Calculated properties

* orthorhombic ordered Cd0.75Zn0.25O (Pmm2, #25): vdW-DF-cx volume per atom 14.6 Å³/atom
* monoclinic Ta2NbC3 (C2/m, #12): PET-OMat-S (machine-learned potential) volume per atom 11.3 Å³/atom
* monoclinic Zn2GeSiN4 (P2_1, #4): PET-OMat-S (machine-learned potential) volume per atom 11.1 Å³/atom
* beta-brass (CuZn): PW91 volume per atom 12.7 Å³/atom; vs expt.: volume = 12.77 Å³/atom (diffraction)
* cubic BaSrNb2O6 (Fm-3m, #225): DFT-PBE volume per atom 13.7 Å³/atom
* TiSi (Cmmm): PET-OMAD-S (machine-learned potential) volume per atom 14.1 Å³/atom
* monoclinic Ta3WC4 (C2/c, #15): DFT (LDA) volume per atom 10.5 Å³/atom
* CaSeO4 (Cmcm): DFT-r2SCAN volume per atom 13.9 Å³/atom
* cubic PdCuAuAl (F-43m, #216), under 5 GPa pressure: DFT (LDA) volume per atom 13.7 Å³/atom
* orthorhombic TiRuNi2Si8 (Cmmm, #65): PET-OMat-S (machine-learned potential) volume per atom 14.5 Å³/atom
* Sr2HfTiO6 (Pmm2), -2.4% biaxial strain in the (001) plane: DFT-PBEsol volume per atom 12.6 Å³/atom
* cubic Ca3NF3 (Pm-3m, #221): PET-MAD-S 1.6 (machine-learned potential) volume per atom 15.7 Å³/atom